Calculated properties

rhombohedral MgPtO3 in #161, (11-20) surface, 10.3 Å film by DFT-r2SCAN -> computed smallest direct gap 0.289 eV
ZnAl2Se4 in I-42m, (101) surface, 4.9 Å film by sX-LDA -> computed smallest direct gap 2.272 eV [observed: bulk ZnAl2Se4 (I-4): band gap 3.52 eV (13 K, optical energy gap)]